crystal & space group & theory & bulk modulus of elasticity [GPa] & shear modulus [GPa] & modulus of elasticity [GPa] & experimental value \\
\hline
TiBaRa$_2$O$_5$ & #12 & DFT-r2SCAN & 79 & 39 & 101 & - \\
Pd3ThSe4 & Pm-3n & r2SCAN+rVV10 & 101 & 20 & 57 & - \\
bismuth uranate & #164 & DFT-r2SCAN & 161 & 54 & 145 & - \\
Ru$_3$NaCsAs$_3$ & #99 & r2SCAN+rVV10 & 37 & 18 & 47 & - \\
potassium bifluoride & #205 & r2SCAN+rVV10 & 26 & 5 & 15 & KHF2 (I4/mcm): bulk modulus 25.1 GPa (powder) \\
Cs2PdBr4 & I4/mmm & r2SCAN+rVV10 & 11 & 6 & 15 & - \\